Compound & Symmetry & Case & Theory & Remark & Result & expt. \\
\hline
TiNa2TeO6 & R3 & under biaxial strain of -1.6% in the (0001) plane & r2SCAN & without LO-TO splitting & maximum zone-center phonon frequency (no LO-TO splitting) 719 cm^-1 & - \\
strontium metasilicate & P2_12_12_1 & - & r2SCAN & - & calculated band gap E_g 5.4 eV & - \\
TiRuGa & Imma & - & PBEsol & without LO-TO splitting & maximum zone-center phonon frequency (no LO-TO splitting) 395 cm^-1 & - \\
hafnium(IV) selenide & R-3m & under biaxial strain of -3% in the (0001) plane & r2SCAN+D3(BJ) & - & cell volume per atom 25 Å³/atom & - \\
dimanganese boride & I4/mcm & - & HSE06 & - & cell volume per atom 8 Å³/atom & volume = 9.29 Å³/atom (diffraction) \\
CuLa2Si & Fm-3m & - & optB88-vdW & - & lowest ω_opt(Γ) (< 0 if imaginary) 60.58 cm^-1 & - \\
Al2CuNiPt & Cm & - & HSE06 & - & calculated band gap E_g 0.0 eV & - \\
CoPdAgIn & Pmmm & +4.5% shear strain between [001] and [010] & CHGNet 0.3.0 (machine-learned potential) & doubtful: it relaxed to a cell whose proportions differ from the given one's by over 8% & E_strain 4.677 meV/atom; shear stress component 1.956 GPa & - \\
Be2GeSiP4 & I-4 & - & LAK & doubtful: it includes the strain energy of another functional's geometry & ΔH_f -0.4 eV/atom & - \\
NaYIn2Cl6 & R3 & on the lattice of NaScIn2Cl6 & rev-vdW-DF2 & - & calculated band gap E_g 3.3 eV & - \\
TlSiS3 & P-31m & - & LDA & - & ΔH_f -0.4 eV/atom & - \\
Al6PAs3Sb2 & P3m1 & - & PBEsol & - & lowest ω_opt(Γ) (< 0 if imaginary) 35.77 cm^-1; κ_l,avg (300 K) 24.14 W/(m K); phonon thermal conductivity κ_ph in the plane normal to c at 300 K 29.14 W/(m K); directionally averaged lattice thermal conductivity at 300 K without isotope scattering 24.38 W/(m K) & - \\
Mg3HgS4 & P-43m & +3% biaxial strain in the (110) plane & PBEsol & - & total (electronic + ionic) dielectric constant 9 & - \\
SnSi2Ge3 & Imm2 & - & PET-OMAD-S (machine-learned potential) & - & ΔH_f 0.0 eV/atom & - \\
TaLaN2O & Fmm2 & - & HSE06 & - & cell volume per atom 13 Å³/atom & - \\
BaMgS2 & Cmcm & - & GLLB-SC & - & m_e* 0.50 mₑ & - \\